DFT results

Compound & Symmetry & System & Method & Result & measured \\
\hline
Bi2In4S9 & P21/m & - & r²SCAN+rVV10 & B$_{0}$ 38 GPa & - \\
Pb$_{12}$IrBa$_{4}$ & Im$\bar{3}$m & - & r2SCAN meta-GGA & formation enthalpy -0.41 eV atom⁻¹ & - \\
ZnUO4 & Cmmm & (100) surface & r2SCAN meta-GGA & E$_{surf}$ 0.51 J m⁻² & - \\
CaLuHfN3 & P3112 & - & r2SCAN meta-GGA & shear modulus G 140 GPa; Young's modulus E 333 GPa & - \\
NiSeS & Imma & - & r2SCAN meta-GGA & B$_{0}$ 56 GPa & - \\
CoSrSi & P4/nmm & elements: metals & DFT (PBEsol) & formation energy of the most stable exchange antisite pair 3.28 eV & - \\
ordered In$_{0.5}$Al$_{0.5}$Sb & P$\bar{4}$m2 & - & r²SCANh & mean atomic volume 31.9 A^3/atom & - \\
Al$_{2}$GaIr$_{4}$RbGe & P4/nmm & - & HSE06 hybrid DFT & calculated electronic band gap 0.00 eV & - \\
pyrite-type platinum dibismuthide & - & - & r²SCAN+rVV10 & mean atomic volume 25.5 A^3/atom & volume 25.09 Å³/atom (diffraction) \\
BSe & R-3m & (0001) surface & r²SCAN+rVV10 & E$_{surf}$ 0.15 J m⁻² & - \\
NiCo$_{2}$Nb$_{3}$Si$_{3}$ & Pnma & (101) surface plane & r2SCAN meta-GGA & E$_{surf}$ 2.76 J m⁻² & - \\
SmRuGe & I4/mmm & - & r2SCAN meta-GGA & shear modulus G 52 GPa; Young's modulus E 130 GPa & - \\